Calculated properties

Calculations on CsTaB2O6 in Cm, monoclinic with HSE06 hybrid DFT yield a calculated minimum vertical gap between the valence and conduction bands of 5.34 eV and a calculated band gap including spin-orbit coupling of 4.88 eV. Calculations on Sr2SF2 in P-3m1 with HSE06 hybrid DFT yield a calculated minimum vertical gap between the valence and conduction bands of 4.72 eV. With HSE06 hybrid DFT, we obtain for CdSnF6 in R-3 a calculated minimum vertical gap between the valence and conduction bands of 6.25 eV. Calculations on NaY(O2)2 in Fddd, orthorhombic with HSE06 hybrid DFT yield a calculated minimum vertical gap between the valence and conduction bands of 4.30 eV, a volumetric mass density of 3.90 g/cm³ and an energy relative to the most stable decomposition products of 142 meV per atom. Experimentally, MgCl2 (R-3m) has a band gap of 9.2 eV. Calculations on MgCl2 in Pnnm with r2SCAN+rVV10 yield a calculated minimum vertical gap between the valence and conduction bands of 5.84 eV. Calculations on Na2VO2N in Pna2_1, orthorhombic with HSE06 hybrid DFT yield a calculated minimum vertical gap between the valence and conduction bands of 3.97 eV. Calculations on LaMgGeH in P-6m2, hexagonal with HSE06 hybrid DFT yield a calculated minimum vertical gap between the valence and conduction bands of 0.86 eV, a volumetric mass density of 5.23 g/cm³ and an energy relative to the most stable decomposition products of 11 meV per atom. With HSE06 hybrid DFT, we obtain for PbMgZn2Te4 in R3m a calculated minimum vertical gap between the valence and conduction bands of 2.19 eV. Calculations on AgSc(SO4)2 in C2/m, monoclinic with HSE06 hybrid DFT yield a calculated minimum vertical gap between the valence and conduction bands of 5.21 eV. As measured, TlBr (Pm-3m) has a smallest direct gap of 3.05 eV (optical). Calculations on TlBr in P6_3/mmc, hexagonal with HSE06 hybrid DFT yield a calculated minimum vertical gap between the valence and conduction bands of 2.52 eV. With HSE06 hybrid DFT, we obtain for RbSe in P-62m, hexagonal a calculated minimum vertical gap between the valence and conduction bands of 2.19 eV. With HSE06 hybrid DFT, we obtain for CsHSe in P4/nmm a calculated minimum vertical gap between the valence and conduction bands of 3.52 eV.